Simulation summary

## 2H-SiC [P63mc], +1.6% uniaxial strain along [1-100]
PBEsol results
volume: 10.5 Å³ per atom
measured: unstrained SiC (P63mc): volume = 10.34 Å³/atom (diffraction)

## IrPtAl2 [Cmme]
r2SCAN+SOC results
energy of formation: -0.88 eV per atom